tetragonal Ba$_{2}$Ag$_{2}$SeTeF$_{2}$ (P4mm), (100) plane strained biaxially by +1.5% / DFT (PBEsol) / volume: 23.1 Å³ per atom
SrBrI (P4/nmm) / DFT (PBEsol) / volume: 33.3 Å³ per atom
tetragonal Ni$_{2}$AuIn (P4/mmm) / r2SCAN meta-GGA / volume: 14.4 Å³ per atom
trigonal HgMg$_{3}$Se$_{3}$Te (P3m1), (11$\bar{2}$0) plane strained biaxially by +1.2% / r2SCAN meta-GGA / volume: 29.0 Å³ per atom
TiPtS2Se2 (P-3m1), at 1.5 GPa / HSE06+D3(BJ) / volume: 18.4 Å³ per atom
In5P4Sb (Imm2), -3.6% biaxial strain in the (100) plane / GFN1-xTB (tight binding) / volume: 26.8 Å³ per atom
MgTl2SiTe4 (I-42m), +3% uniaxial strain along [100] / PET-OMat-S (machine-learned potential) / volume: 33.4 Å³ per atom
ZnTe (F-43m) / HSE06 hybrid DFT / volume: 29.0 Å³ per atom; vs observed: volume 28.22 Å³/atom (diffraction)